According to r2SCAN meta-GGA, Tl3BiSe4 [I4/mmm] has a density ρ of 8.333 g cm⁻³, a mean nearest-neighbor separation of 2.986 Å, a cell parameter a of 6.016 Å, a lattice parameter c of 12.53 Å and a mean distance d_avg of the 6 nearest atoms from the Se site of 3.052 Å. According to DFT (PBEsol), Zn2CaP2 [P-3m1] ((0001)-plane biaxial strain: -1.5%) (remark: doubtful) has a lattice thermal conductivity κL along c at 300 K of 5.211 W m⁻¹ K⁻¹. Experimentally, unstrained Zn2CaP2 (P-3m1) has a thermal conductivity of 3.3 W/(m K) (295 K, experimental lattice thermal conductivity).